| compound | symmetry | theory | remark | enthalpy of formation [eV/atom] | lab value |
|---|---|---|---|---|---|
| As2In4PSb | Aem2 | PET-OMat-S+D3(BJ) (machine-learned potential) | - | -0.1 | - |
| NaAgI2O6 | Pc | PBEsol | - | -0.7 | - |
| As3Cd2Rb5 | I4/mmm | LDA | - | -0.3 | - |
| Al2O8SbTa | Cm | r2SCAN+rVV10 | doubtful: it includes the strain energy of another functional's geometry | -2.7 | - |
| MoN4TaW2 | Amm2 | MS2 | - | -0.4 | - |
| CGeSiSn | Pmm2 | PBEsol | - | 0.4 | - |
| hafnium titanate (HfTiO4) | P-4m2 | PBE | doubtful: it includes the strain energy of another functional's geometry | -3.2 | HfTiO4 (orthorhombic alpha-PbO2 type, disordered, Pbcn): formation enthalpy = -2034 kJ/mol, or -3.513 eV/atom (powder, 298 K, oxide-melt solution calorimetry with tabulated oxide enthalpies) |
| BaAl2ZrO6 | R32 | PBE | - | -2.9 | - |